First-principles data

At the MS0 level, TlFeS2 [C2/m] (remark: not the ground state; doubtful) shows a volume per atom of 23 Å³/atom. Experiment gives it a volume of 23.69 Å³/atom (diffraction).

According to LDA, CaCu2In [P4/mmm] has a volume per atom of 18 Å³/atom.

At the PET-MAD-S 1.6+D3(BJ) (machine-learned potential) level, PbZn3Se4 [R3m] shows a volume per atom of 26 Å³/atom.

At the HSE06 level, BaLaS2F [P4/nmm] (-1% biaxial strain in the (100) plane) shows a volume per atom of 26 Å³/atom.

According to PBEsol, ordered Mg0.25Cd0.75S0.5Se0.5 [R3m] (P = 4.5 GPa) has a volume per atom of 24 Å³/atom.

According to r2SCAN+SOC, SrIn4 [I4/mmm] has a volume per atom of 29 Å³/atom.

According to PET-OMAD-S (machine-learned potential), SrMg2Ag4 [I4/mmm] has a volume per atom of 21 Å³/atom.

According to r2SCAN, Zr2NTe [P63/mmc] has a volume per atom of 18 Å³/atom.

At the r2SCAN level, Hf2N2S [P-3m1] (+2.25% uniaxial strain along [0001]) shows a volume per atom of 14 Å³/atom.

According to r2SCAN+D3(BJ), AuNO2F6 [P2/m] (P = 1.5 GPa) has a volume per atom of 12 Å³/atom.

According to PBE0, BaCa2SeO6 [R-3] has a volume per atom of 14 Å³/atom.

At the PBEsol level, KAgF2 [P63/mmc] shows a volume per atom of 16 Å³/atom.

At the r2SCAN level, ZnSc2Hf [P4/mmm] shows a volume per atom of 21 Å³/atom.

According to mBEEF, CsTlInNbTe4 [I222] has a volume per atom of 42 Å³/atom.

According to PET-OMat-S (machine-learned potential), TiIrZnAl [F-43m] has a volume per atom of 15 Å³/atom.

At the PBEsol level, VCr3B2 [Fmm2] (uniaxial strain ε = +1.6% along [001]) shows a volume per atom of 9 Å³/atom.

According to MS-PBEl, rutile-type zirconium oxide [P42/mnm] (biaxially strained by +1% in the (001) plane) has a volume per atom of 13 Å³/atom. When unstrained ZrO2 (P21/c) is measured, the volume is 11.72 Å³/atom (diffraction).

According to r2SCAN, Cs2LiInCl6 [Fm-3m] (P = 1 GPa) has a volume per atom of 27 Å³/atom. Experiment gives Cs2LiInCl6 (R-3m) at ambient pressure a volume of 28.02 Å³/atom (diffraction).

At the r2SCAN level, LuSc3N2O3 [Cm] shows a volume per atom of 13 Å³/atom.

According to r2SCAN+rVV10, C2F6S [P21/m] (P = 3 GPa) has a volume per atom of 11 Å³/atom.

At the r2SCAN level, PtV2Si2 [P4/mbm] shows a volume per atom of 13 Å³/atom.

According to MACE-MPA-0 (machine-learned potential), Mg3TiRh4 [P4/mmm] has a volume per atom of 15 Å³/atom.

At the PBEsol level, Sr2TiRuO6 [I4/m] shows a volume per atom of 12 Å³/atom.

At the rigid-ion Morse (force field) level, thortveitite-type scandium digermanate (biaxially strained by +3% in the (100) plane) shows a volume per atom of 13 Å³/atom.